DFT results

At the PBEsol level, Sn2Cu3Ag3 (space group Pmm2) (-2% biaxial strain in the (001) plane) shows an atomic volume of 15.9 Å3/atom.
At the r²SCAN level, BaSrTi2O6 (BST50) (space group P4mm) shows an atomic volume of 12.5 Å3/atom.
At the PBE level, cubic double perovskite strontium chromium rhenium oxide (remark: doubtful) shows an atomic volume of 12.2 Å3/atom.
According to revPBE, VFe (space group Pm-3m) (-1% biaxial strain in the (001) plane) has an atomic volume of 12.2 Å3/atom. In the lab, unstrained VFe (Pm-3m) shows a volume of 12.32 Å³/atom (diffraction).
At the revPBE+D3(BJ) level, CuAu-ordered InGaP2 shows an atomic volume of 22.5 Å3/atom.
At the PBEsol level, CdZn4S5 (space group P3m1) (-2% biaxial strain in the (0001) plane) shows an atomic volume of 19.7 Å3/atom.
At the PBE level, TaNO (space group C2/m) shows an atomic volume of 13.8 Å3/atom. In experiments on TaNO (C2/m), the volume is 13.51 Å³/atom (diffraction).
According to PBE, GaInAsSb (space group Pmm2) (+2.4% uniaxial strain along [100]) has an atomic volume of 30.2 Å3/atom.
At the r²SCAN level, GeSi2 (space group P-3m1) (-1.2% biaxial strain in the (0001) plane) shows an atomic volume of 20.6 Å3/atom.
At the MACE-MPA-0 (machine-learned potential) level, CuCl (copper(I) chloride) (space group I41/amd) shows an atomic volume of 25.1 Å3/atom. Experimentally, CuCl (P63mc) has a volume of 21.25 Å³/atom (diffraction).
At the PET-OMAD-S (machine-learned potential) level, Hg3Mg5S4Se4 (space group R3m) shows an atomic volume of 25.3 Å3/atom.
At the SevenNet-0 (machine-learned potential) level, SnS2 (tin disulfide) (space group I-42d) (+2.4% biaxial strain in the (001) plane) shows an atomic volume of 31.2 Å3/atom.
At the r2SCAN+rVV10 level, Zr5SnBa4O15 (space group Cmmm) shows an atomic volume of 14.6 Å3/atom.
At the rev-vdW-DF2 level, WMoTe4 (space group P-3m1) shows an atomic volume of 25.4 Å3/atom.
At the PET-OMat-S (machine-learned potential) level, SnGe (space group I212121) shows an atomic volume of 30.0 Å3/atom.
According to PBE, Cs (space group Im-3m) has an atomic volume of 116.6 Å3/atom. Measurements on it find a volume of 111.66 Å³/atom (78 K, diffraction).